Calculated properties

We ran PBEsol on orthorhombic NbSi4C2Ge3 [No. 44] and found that its computed bandgap is 0.00 eV.
We ran HSE06 on monoclinic AgBTe2 [No. 12] and found that its computed bandgap is 0.00 eV.
We ran HSE06 on rhombohedral BaSrTe2 [No. 166] and found that its computed bandgap is 2.35 eV.
We ran HSE06 on Rb3KTe2 [P-4m2] and found that its computed bandgap is 2.67 eV.
When orthorhombic CdZn3Se3Te [No. 25] (ε = +2.4% along [010], all other strain components zero) is calculated with r²SCAN, the computed bandgap is 1.22 eV.
When TeSe2 [Cmmm] is calculated with HSE06+D3(BJ), the computed bandgap is 0.00 eV.
In experiments on ZnTe (P63mc), the band gap is 2.3 eV (nanostructure, micro-photoluminescence of single nanowires at room temperature). We ran HSE06 on wurtzite ZnTe [P63mc] (-1.2% biaxial strain in the (0001) plane) and found that its computed bandgap is 2.28 eV.
We ran HSE06 on Ba2PbSnSe3S [Pm] (+2% uniaxial strain along [001]) and found that its computed bandgap is 1.80 eV.